Simulation summary

crystal; symmetry; case; theory; remark; result; experiment
Ta4V9; R-3m; -; r²SCAN; -; density of states within about 0.4 eV of the Fermi level 1.086 states/eV per atom; -
MoNi2; -; (001) film, about 11 Å thick, with Si for the outermost Ni; r²SCAN; -; density of states within about 0.2 eV of the Fermi level 0.615 states/eV per atom; -
Au4In4Sn3Sb; P1; neutral Sb-on-In antisite defect (Sb_In) (next to 4 Au, 3 In and 3 Sn), 36-atom supercell, elemental reference states; HSE; doubtful: it includes the strain energy of another functional's geometry; formation energy 0.62 eV; -
ordered Sn0.5Ge0.5N; Ima2; Bi-on-Sn substitution (Bi_Sn), sublattice concentration 1/8; GGA-PBEsol; -; "lattice constant a 5.627 Å; lattice constant b 7.706 Å; lattice constant c 5.099 Å; mean distance from the doped site to its 3 nearest neighbours 2.373 Å; change in volume per atom 0.242 %"; -
Tl2HgSiSe4; I-42m; neutral Si-site vacancy (V_Si), 32-atom supercell, elemental reference states; LDA; doubtful: it includes the strain energy of another functional's geometry; formation energy 3.08 eV; -
CuAl2-type Ta2Ni; -; -; optB88-vdW; -; density of states within about 0.4 eV of the Fermi level 0.951 states/eV per atom; -
AgAlSiO4; I-4; Sn-on-Al substitution (Sn_Al), sublattice concentration 1/5; r²SCAN; -; "lattice constant a 5.041 Å; lattice constant c 7.727 Å; mean distance from the doped site to its 4 nearest neighbours 2.053 Å; change in volume per atom 3.465 %"; -
HfSnGe2O8; C2/m; neutral O-site vacancy (V_O) (next to 1 Ge, 1 Hf and 1 Sn), 36-atom supercell, elemental reference states; LDA; doubtful: it includes the strain energy of another functional's geometry; formation energy 4.74 eV; -
Nb4O5; P42/nmc; Ru-on-Nb substitution (Ru_Nb), sublattice concentration 1/16; LDA; doubtful: it includes the strain energy of another functional's geometry; substitution energy 3.56 eV; -
delta-AuSn; P63/mmc; Be-on-Au substitution (Be_Au), sublattice concentration 1/16; GGA-PBEsol; -; substitution energy 0.88 eV; -
AuPO4; C2/c; Sn substituting for Au, 1 in 6; HSE; -; "lattice constant a 7.751 Å; lattice constant b 6.010 Å; lattice constant c 7.651 Å; change in volume per atom 0.127 %"; -
ordered MoS1.5Te0.5; C2/m; -; r2SCAN+D3(BJ); -; volume 20.0 Å³/atom; -
CdZn2O3; I-4m2; (100) face, d_slab = 8.3 Å; HSE; -; "mean distance to the nearest neighbour 1.970 Å; distance between the film's outermost nuclei 6.767 Å; shortest distance between two atoms 1.862 Å"; -
TaNb2Si6; C222; -; PET-OMAD-S (machine-learned potential); -; bulk modulus 167 GPa; -
Au3InSb2; I4/mmm; (100) face, d_slab = 5.9 Å; GGA-PBEsol; -; work function 4.58 eV; -
BaMg2Ga6; Immm; (100) face, d_slab = 6.5 Å; GGA-PBEsol; -; calculated band gap 0.00 eV; -
Nb10Ge7; P-31m; neutral Nb vacancy (site 3 of 3), 34-atom cell, Nb-rich; PET-MAD-S 1.6 (machine-learned potential); -; formation energy 1.79 eV; -
MoMnInC; P-3m1; V substituting for Mn, 1 in 8; PBEsol+DMFT; -; "largest lasting moment of a d shell in the paramagnet 2.333 μB; largest instantaneous moment of a d shell 2.854 μB"; -
RhNi2Zn3; P4/mmm; (101) face, d_slab = 8.3 Å; AM05; -; density of states within about 0.2 eV of the Fermi level 0.568 states/eV per atom; -
HfRhNi2; P4/mmm; neutral C interstitial (C_i), 32-atom host supercell; r2SCAN+rVV10; -; "density of states within about 0.4 eV of the Fermi level 0.569 states/eV per atom; net spin moment of the cell 0.000 μB; largest spin moment on one atom 0.000 μB"; -
TiTaFeCo; F-43m; -; MACE-MPA-0 (machine-learned potential); -; "longitudinal speed of sound in a polycrystal 4.943 km/s; transverse speed of sound in a polycrystal 2.265 km/s; elastic Debye temperature 316.6 K"; -
Sn3GeS4Se4; Pm; two-dimensional structure, 1L nanosheet; HSE06+D3; -; electron affinity 5.19 eV; -
FePt2Ga; I4/mmm; neutral Pt-site vacancy (V_Pt), 32-atom host supercell; GGA-PBEsol; -; "density of states within about 0.4 eV of the Fermi level 0.791 states/eV per atom; spin polarisation near the Fermi level -64.97 %; net spin moment of the cell 26.28 μB; largest spin moment on one atom 2.987 μB"; -
Cd2HgS3; Cmc21; -; PET-OMat-S (machine-learned potential); -; bulk modulus 52 GPa; -
wolframite-type MgWO4; P2/c; As substituting for W, 1 in 8; LDA; -; "calculated widest gap near the Fermi level 2.771 eV; calculated gap between filled and empty levels 0.112 eV"; MgWO4 (P2/c): optical gap = 4.17 eV (at an unstated temperature, by ultraviolet–visible spectroscopy, on a sample made by solid-state reaction)
AgAs2; P21/c; (001) face, d_slab = 11.6 Å; HSE; -; calculated smallest direct gap 0.732 eV; -
Cu2CoCrO4; C2/m; F-on-O substitution (F_O) (next to 3 Co and 1 Cu), sublattice concentration 1/16; GGA-PBEsol; -; "lattice constant a 4.901 Å; lattice constant b 2.900 Å; lattice constant c 11.43 Å; mean distance from the doped site to its 4 nearest neighbours 1.996 Å; change in volume per atom 1.254 %"; -
SrNbIr2Al; I-4m2; W substituting for Nb, 1 in 5; HSE; -; density of states within about 0.4 eV of the Fermi level 0.635 states/eV per atom; -
Hg2ZnCdS4; Cm; -; r2SCAN0; -; calculated band gap 2.23 eV; -
Sc3Ir2CoSn3; P-62m; neutral Sc vacancy, 27-atom cell, from the pure elements; HSE; doubtful: it includes the strain energy of another functional's geometry; formation energy 4.23 eV; -
MgBeSe2; Cm; -; GGA-PBEsol; -; "shear modulus (Hill average) 26.21 GPa; Young's modulus (Hill average) 68.73 GPa; Poisson's ratio (Hill average) 0.311; longitudinal speed of sound in a polycrystal 5.039 km/s; transverse speed of sound in a polycrystal 2.638 km/s"; -
La4Ir3Cu; Pmm2; neutral La-on-Ir antisite defect (La_Ir) (site 1 of 3), 32-atom supercell, elemental reference states; PET-OMAD-S (machine-learned potential); doubtful: it relaxed to a cell whose proportions differ from the given one's by over 8%; formation energy 0.26 eV; -